When TaGaN2 in P3m1, No. 156 is calculated with PBEsol, the density of states within about 0.2 eV of the Fermi level is 0.428 states/eV per atom, the mean Fermi velocity is 3.936 10⁵ m/s, the shear modulus (Hill average) is 68.79 GPa, the Young's modulus (Hill average) is 184.9 GPa, the elastic constant C11 is 308.6 GPa and the elastic constant C12 is 119.3 GPa.
When Sn2Cu in P-3m1, No. 164 is calculated with PBE, the density of states within about 0.2 eV of the Fermi level is 0.432 states/eV per atom and the mean Fermi velocity is 10.94 10⁵ m/s.
When hcp Os (P = 3 GPa) is calculated with PBEsol, the density of states within about 0.2 eV of the Fermi level is 0.567 states/eV per atom, the mean Fermi velocity is 8.054 10⁵ m/s, the Drude plasma energy (mean over directions) is 8.637 eV, the Drude plasma energy (in the basal plane) is 8.138 eV, the Drude plasma energy (along c) is 9.556 eV and the resistivity times mean free path, ρλ (mean over directions) is 5.476 10⁻¹⁶ Ω m².
When AlB2-type NbB2 in P6/mmm, No. 191 (+1% uniaxial deformation along [0001], cell otherwise fixed) is calculated with rev-vdW-DF2, the density of states within about 0.2 eV of the Fermi level is 0.356 states/eV per atom, the mean Fermi velocity is 8.080 10⁵ m/s, the energy relative to the unstrained cell is 1.275 meV/atom and the uniaxial stress, positive in tension is 4.108 GPa.
When Ta2Si in I4/mcm (at 4 GPa) is calculated with r2SCAN, the density of states within about 0.2 eV of the Fermi level is 0.497 states/eV per atom, the Drude plasma energy (mean over directions) is 3.571 eV, the Drude plasma energy (in the basal plane) is 3.262 eV, the Drude plasma energy (along c) is 4.120 eV, the resistivity times mean free path, ρλ (mean over directions) is 17.68 10⁻¹⁶ Ω m² and the resistivity times mean free path, ρλ (in the basal plane) is 19.17 10⁻¹⁶ Ω m².
We ran PBEsol+D3(BJ) on Hg3Sb2 in P-3m1, No. 164 and found that its density of states within about 0.2 eV of the Fermi level is 0.442 states/eV per atom.
When NaTaAs2 in R-3m is calculated with BLYP, the density of states within about 0.2 eV of the Fermi level is 0.354 states/eV per atom and the mean Fermi velocity is 5.023 10⁵ m/s.
When CoTi2 in Fm-3m, No. 225 is calculated with r2SCAN, the density of states within about 0.2 eV of the Fermi level is 0.885 states/eV per atom and the mean Fermi velocity is 3.376 10⁵ m/s.
We ran rev-vdW-DF2 on body-centered cubic Li (+0.8% equibiaxial strain in (001)) and found that its density of states within about 0.2 eV of the Fermi level is 0.481 states/eV per atom, its mean Fermi velocity is 8.350 10⁵ m/s, its Drude plasma energy (mean over directions) is 6.712 eV, its Drude plasma energy (in the basal plane) is 6.698 eV, its Drude plasma energy (along c) is 6.741 eV and its resistivity times mean free path, ρλ (mean over directions) is 9.419 10⁻¹⁶ Ω m². In experiments on unstrained Li (Im-3m), the plasma energy is 6.4 eV (Drude fit to optical data).
When rocksalt YS in Fm-3m, No. 225 (P = 0.5 GPa) is calculated with LDA (VWN), the density of states within about 0.2 eV of the Fermi level is 0.436 states/eV per atom and the mean Fermi velocity is 9.061 10⁵ m/s.
When Ag2H in P-3m1, No. 164 is calculated with PBE, the density of states within about 0.2 eV of the Fermi level is 0.135 states/eV per atom.
When TaC in P-6m2, No. 187 (with the lattice vectors of TaN) is calculated with PBEsol, the density of states within about 0.2 eV of the Fermi level is 0.714 states/eV per atom and the mean Fermi velocity is 4.190 10⁵ m/s.
We ran PBEsol on NaNSe3 in R-3c, No. 167 and found that its density of states within about 0.2 eV of the Fermi level is 0.715 states/eV per atom.
We ran vdW-DF on AuZn in Pm-3m, No. 221 (with the lattice vectors of CuZn) and found that its density of states within about 0.2 eV of the Fermi level is 0.212 states/eV per atom and its mean Fermi velocity is 15.39 10⁵ m/s.
We ran PBEsol on rocksalt NbC (-1.2% [110] uniaxial strain) and found that its density of states within about 0.2 eV of the Fermi level is 0.358 states/eV per atom, its mean Fermi velocity is 8.155 10⁵ m/s, its Drude plasma energy (mean over directions) is 7.631 eV, its resistivity times mean free path, ρλ (mean over directions) is 7.003 10⁻¹⁶ Ω m², its energy relative to the unstrained cell is 2.500 meV/atom and its uniaxial stress, positive in tension is -6.043 GPa.
When CaIr2 in Fd-3m, No. 227 (with the lattice vectors of SrIr2) is calculated with r2SCAN, the density of states within about 0.2 eV of the Fermi level is 0.975 states/eV per atom.